Computed values

DFT (LDA) gives hexagonal WC (P-6m2) an average volume per atom of 10 Å³/atom. In the lab, it shows a volume of 10.32 Å³/atom (diffraction).